Calculated properties

CoCu3Ga6 (P3m1)
functional: r2SCAN
mean atomic volume: 14.3 Å3/atom

hexagonal WC
functional: PBEsol
mean atomic volume: 10.3 Å3/atom
experimental value: volume = 10.38 Å³/atom (300 K, diffraction)